Simulation summary

DFT (PBEsol) predicts that the (100) surface plane of InGa₂P₃ (I4̄m2, #119) (thickness t = 3.9 Å) has an E_vac − E_VBM of 5.30 eV. DFT (r2SCAN) predicts that the (101̄0) surface plane of Mg₂CdZn₃O₆ (P31m, #157) (thickness t = 14.9 Å) has an E_vac − E_VBM of 5.89 eV. DFT (PBEsol) predicts that the (112̄0) surface plane of In₂PAs (P3m1, #156) (thickness t = 8.4 Å) has an E_vac − E_VBM of 5.25 eV. As measured, GaS (P63/mmc) has an ionisation energy of 6.5 eV. DFT (LDA) gives a two-dimensional (2D) nanosheet of beta-gallium(II) sulfide (2-layer-thick film) an E_vac − E_VBM of 6.18 eV. HSE06@PBE predicts that the (100) surface plane of NaLiC₂ (Imm2, #44) (thickness t = 6.1 Å) has an E_vac − E_VBM of 5.85 eV. DFT (PBE) gives the (101) surface plane of TlGaTe₂ (thallium gallium telluride) (I4/mcm, #140) (thickness t = 7.9 Å) an E_vac − E_VBM of 4.58 eV. PBE+D3(BJ) predicts that a two-dimensional (2D) nanosheet of InGaSe₃ (R3m, #160) (1-layer) (remark: doubtful) has an E_vac − E_VBM of 6.13 eV. DFT (r2SCAN) predicts that the (10-10) surface of In6PN5 (P31m) (16.4 Å film) has an E_vac − E_VBM of 5.07 eV. HSE06@PBE predicts that a two-dimensional (2D) nanosheet of Sb₄S₃Te₃ (Cm, #8) (1-layer) (remark: doubtful) has an E_vac − E_VBM of 4.98 eV. LAK gives a (11-20) film of CdHgS2 (about 8 Å thick ({110} on the underlying cubic axes), with Te for the outermost S) an E_vac − E_VBM of 4.99 eV. HSEsol predicts that the (112̄0) surface plane of In₂GaSbAs₂ (P3m1, #156) (thickness t = 4.4 Å) has an E_vac − E_VBM of 5.49 eV. rVV10 predicts that a two-dimensional (2D) nanosheet of Bi₃SbS₂Te₄ (Cm, #8) (1-layer) (remark: doubtful) has an E_vac − E_VBM of 5.35 eV. PBE+D3 predicts that a two-dimensional (2D) nanosheet of BiSbSeTe₂ (R3m, #160) (2-layer-thick film) (remark: doubtful) has an E_vac − E_VBM of 4.06 eV. revTPSS gives a (0001) film of SiO2 (about 9 Å thick) an E_vac − E_VBM of 8.44 eV. PBE0@PBE gives a two-dimensional (2D) nanosheet of InS (indium monosulfide) (P6₃/mmc, #194) (1-layer) an E_vac − E_VBM of 7.29 eV. DFT (PBE) predicts that the (001) surface plane of powellite (calcium molybdate) (thickness t = 8.5 Å) has an E_vac − E_VBM of 7.19 eV. DFT (LDA) predicts that a two-dimensional (2D) nanosheet of InSb₃Se₃Te₃ (Cm, #8) (1-layer) (remark: doubtful) has an E_vac − E_VBM of 5.58 eV. PBE0@PBE gives the (112̄0) surface plane of BeCdSSe (R3m, #160) (thickness t = 5.8 Å) an E_vac − E_VBM of 7.00 eV. DFT (PBEsol) predicts that the (112̄0) surface plane of Li₄NCl (R3̄m, #166) (thickness t = 3.6 Å) has an E_vac − E_VBM of 2.79 eV. PBE+D3(BJ) predicts that a sheet of AsPS3 (P21/c) (1 layer) has an E_vac − E_VBM of 5.82 eV. HSE06@PBE predicts that the (010) surface of BaSnS2 (P21/c) (6.0 Å film) has an E_vac − E_VBM of 4.38 eV. DFT (PBEsol) gives the (110) surface of cubic BAs (F-43m) (6.8 Å film) an E_vac − E_VBM of 5.26 eV. DFT (PBEsol) gives the (112̄0) surface plane of MgCdAsCl (P3m1, #156) (thickness t = 8.8 Å) (remark: doubtful: the cells may differ in a second way, such as a distortion that only some of them made, so their differences needn't come from the stated change) an E_vac − E_VBM of 5.43 eV. As measured, WS2 (R3m) has an ionisation energy of 5.74 eV (film, 1 layer). rev-vdW-DF2 predicts that a two-dimensional (2D) nanosheet of WS₂ (tungsten disulphide) (P6₃/mmc, #194) (2-layer-thick film) has an E_vac − E_VBM of 5.51 eV. DFT (PBEsol) predicts that the (112̄0) surface plane of Ga₂AlNP₂ (P3m1, #156) (thickness t = 7.3 Å) has an E_vac − E_VBM of 5.55 eV. revPBE gives the (110) surface plane of β-silicon carbide (H-terminated 4.6 Å slab) an E_vac − E_VBM of 5.21 eV. DFT (PBEsol) gives the (110) surface of antifluorite K2PtCl6 (Fm-3m) (3.4 Å film) an E_vac − E_VBM of 6.76 eV. DFT (LDA) gives a sheet of BiSb3Se6 an E_vac − E_VBM of 5.54 eV. DFT (PBE) gives a thin (111)-oriented layer of SrH₂ (strontium hydride) (approx. thickness 10 Å, Cl instead of the outermost H) an E_vac − E_VBM of 6.44 eV. DFT (PBE) gives the (10-11) surface of BaCd2P2 (P-3m1) (10.3 Å film) an E_vac − E_VBM of 3.71 eV. hybrid DFT (HSE06) gives a two-dimensional (2D) nanosheet of SnSb₂Te₄ (R3̄m, #166) (2-layer-thick film) an E_vac − E_VBM of 5.00 eV. DFT (PBEsol) predicts that the (11-20) surface of GaAlP2 (P3m1) (5.8 Å film) has an E_vac − E_VBM of 5.69 eV.